Simulation summary

According to DFT-HSE06, Pb3GeSe4 (C2/m) has a calculated band-gap energy of 0.39 eV.

At the GFN1-xTB (tight binding) level, In₄AlP₄Sb (R3m) (ε_[0001] = +0.5%, uniaxial) shows a strain energy Es of 0.182 meV per atom and a uniaxial stress (+ tensile, − compressive) of 0.423 GPa.

According to rev-vdW-DF2+U, TiBi₂AlO₆ (R3) (remark: doubtful: a missing or small moment may come from starting with too little spin, or none) has a DOS within ~0.2 eV of EF of 0.271 states/eV per atom.

At the PET-OMat-S (machine-learned potential) level, USn (P4/mmm) (remark: doubtful: it relaxed to a cell whose proportions differ from the given one's by over 8%) shows a V/N of 25.0 Å3/atom.

According to PBEsol+DMFT, Fe2Pd5 (Immm) (on the lattice of Fe2Co5) has a max. long-lived d moment (PM state) of 2.209 μ_B and a largest instantaneous d-shell magnetic moment of 2.561 μ_B.

At the DFT-PBEsol level, Sn₂LaTaO₆ (R3̄) shows a V/N of 15.0 Å3/atom.

According to DD-RSH-CAM, C₆H₂F₄O₂ (P2₁/c) (+3% biaxial strain in (010), no Poisson relaxation) has a calculated band-gap energy of 6.68 eV.

According to DFT-r2SCAN, NbW₄Co₅ (P4/mmm) (remark: doubtful: the cells may be in different spin or electronic states, so their differences needn't come from the stated change) has a formation enthalpy of 0.36 eV/atom.

At the PBEsol+DMFT level, MgMnCoPt (F4̄3m) shows a max. long-lived d moment (PM state) of 3.621 μ_B and a largest instantaneous d-shell magnetic moment of 3.760 μ_B.

At the WC level, Co₄Si (I4/m) (ferromagnetic order) shows a calculated band-gap energy of 0.00 eV.

At the DFT-r2SCAN level, ZnRh₂Se₄ (C2/m) shows a calculated band-gap energy of 0.00 eV.

At the DFT-PBEsol level, lithium gallium sulfide (I4̄2d) shows a CBM effective mass of 0.33 m_0.

At the DFT-r2SCAN level, PbBeZn₂Te₄ (P3m1) shows a CBM effective mass of 0.76 m_0.

According to SevenNet-0 (machine-learned potential), Sc₄TeS₂ (Cmcm) (remark: without LO-TO splitting) has an ω_max(Γ) of 329 1/cm.

At the DFT-PBEsol level, Nb3Mo3PbGe (R3) shows a bulk modulus K of 210 GPa.

According to DFT-r2SCAN, HfV₂WO₁₀ (P4) has a formation enthalpy of -2.72 eV/atom.

According to AM05, Mg3ZnPb2S4Se2 (P1) (on the lattice of Mg3ZnCd2S4Se2) has a directionally averaged hole effective mass (harmonic mean) of 0.922 m_0.

At the DFT-PBEsol level, Ta₂VMn₃ (P6₃/mmc) shows a V/N of 13.3 Å3/atom.

According to DFT-HSE06, indium gallium zinc oxide (R3m) (under +1.5% shear between [112̄0] and [11̄00]) has an average nearest-neighbor distance of 1.985 Å, a shortest Zn nearest-neighbour distance of 1.984 Å and a maximum first-shell bond length around zinc of 2.000 Å.

At the PET-OMat-S (machine-learned potential) level, Ta₂Ni₁₂AlGa (I4/mmm) shows a lowest q = 0 optical phonon frequency ν_opt (minus sign if imaginary) of 108.5 1/cm.

At the DFT-r2SCAN level, Ag₅RhPt₂ (P3m1) shows a DOS within ~0.2 eV of EF of 0.603 states/eV per atom and a spin polarization ratio near the Fermi energy of -17.19 %.

At the MACE-MPA-0 (machine-learned potential) level, V₆MoFe (Cmmm) shows a lowest q = 0 optical phonon frequency ν_opt (minus sign if imaginary) of 172.6 1/cm.

At the DFT-r2SCAN level, TiVN₂ (C2/m) (ε_[001] = +1.5%, uniaxial) shows a unit cell dimension a of 9.702 Å, a length of lattice vector b of 2.938 Å, a unit cell dimension c of 5.268 Å, a mass density of 5.709 g/cc, an average nearest-neighbor distance of 2.027 Å and a shortest Ti nearest-neighbour distance of 2.025 Å.

At the vdW-DF level, TiTaNiGa₅ (P4/mmm) (remark: doubtful: it includes the strain energy of another functional's geometry) shows a formation enthalpy of -0.02 eV/atom.

At the DFT-PBEsol level, HfPt₈ (I4/mmm) shows a DOS within ~0.2 eV of EF of 0.906 states/eV per atom.

According to DFT-r2SCAN, Hf₂Ta₂S₅Se₃ (P3m1) (under 3 GPa pressure) has a DOS within ~0.4 eV of EF of 0.323 states/eV per atom.

At the DFT-HSE06 level, TiNbNi₂Cu (Ama2) shows a calculated band-gap energy of 0.00 eV.

At the AM05 level, Tl₃WO₃F₃ (R3) (under 8 GPa pressure) shows a directionally averaged hole effective mass (harmonic mean) of 1.644 m_0.

According to DFT-r2SCAN, W₅Al₂C₃ (R3̄m) has a V/N of 12.8 Å3/atom.

At the rigid-ion Morse (force field) level, BaNiO2 (Cmcm) (+2.4% biaxial strain in the (100) plane) (remark: doubtful: it relaxed to a cell whose proportions differ from the given one's by over 8%) shows a strain energy Es of 7.367 meV per atom and a direction-averaged in-plane stress σip (positive for tension) of 2.730 GPa.

In experiments on NaGaTe2 (I4/mcm), a = 8.22 Å. According to DFT-PBEsol, NaGaTe₂ (I4/mcm) has a mass density of 5.222 g/cc, an average nearest-neighbor distance of 2.831 Å, a unit cell dimension a of 8.096 Å, a unit cell dimension c of 6.752 Å and a mean Na-site bond distance (CN = 10) of 3.413 Å.

According to rev-vdW-DF2, LaInSe₃ (R3m) has a calculated smallest direct gap of 0.645 eV.